| Crystal | Space group | Case | lab value | Functional | Remark | Result |
|---|---|---|---|---|---|---|
| NbWSi$_2$C$_4$ | P3m1 | - | - | PET-OMAD-S (machine-learned potential) | - | stiffness matrix element C44 4.29 GPa; Poisson's ratio from the Hill-averaged bulk and shear moduli 0.416 |
| CTe2 | Pbcn | - | - | LDA | - | hole conductivity effective mass (directional harmonic mean) 0.479 mₑ |
| CrAu$_3$ | Pm$\bar{3}$m | FM configuration | - | r2SCAN | - | total magnetic moment per atom 1.14 μB per atom |
| MgTi$_2$N | C2/m | - | - | PBEsol | - | formation enthalpy -1.03 eV/atom |
| ordered Mg$_{0.25}$Cd$_{0.25}$Zn$_{0.5}$O | Pm | under biaxial strain of +2% in the (010) plane | - | PBEsol | - | strain-induced change in total energy 5.303 meV per atom; ⟨σ$_∥$⟩ (tension positive) 3.504 GPa |
| Zr$_8$CuNiGa$_2$ | P422 | - | - | PBEsol | - | calculated band gap E$_g$ 0.00 eV |
| magnesium metagermanate | P2$_1$/m | - | MgGeO3 (R-3): bulk modulus = 180 GPa (single crystal, high-pressure single-crystal X-ray diffraction) | MACE-MPA-0+D3(BJ) (machine-learned potential) | - | bulk modulus B 63 GPa |
| ordered NiMo$_{0.75}$W$_{0.25}$O$_4$ | C2 | - | - | HSE12 | - | total magnetic moment per atom 0.33 μB per atom |
| Sr4Al2C | I41/amd | - | - | MS-PBEl | doubtful: it includes the strain energy of another functional's geometry | formation enthalpy 0.20 eV/atom |
| Cu5AuAg2In6Sn2 | Fmm2 | +2.4% biaxial strain in the (010) plane, other dimensions held | - | BEEF-vdW | doubtful | N(E) within ~0.4 eV of E$_F$ 0.326 states/eV per atom |
| Al$_3$Y$_3$AgCuIn | P$\bar{6}$ | - | - | PET-MAD-S 1.6 (machine-learned potential) | without LO-TO splitting | top zone-centre optical mode 300 cm-1 |
| InGeP | R3m | - | - | PBEsol | - | formation enthalpy 0.04 eV/atom |
| Cd$_2$ZnSSe$_2$ | Cmc2$_1$ | - | - | AM05 | - | calculated minimum direct energy gap 1.120 eV |
| LaTaSbO6 | P312 | - | - | LAK | - | N(E) within ~0.2 eV of E$_F$ 0.448 states/eV per atom |
| Hf$_2$TiCrN$_4$ | Pmm2 | under biaxial strain of +0.8% in the (100) plane | - | SevenNet-l3i5 (machine-learned potential) | - | strain-induced change in total energy 1.520 meV per atom; ⟨σ$_∥$⟩ (tension positive) 2.853 GPa |
| ordered Sr$_{0.5}$Ca$_{0.5}$AuIn$_4$ | Pmm2 | - | - | PET-OMat-S (machine-learned potential) | - | atomic volume 26.6 A^3/atom |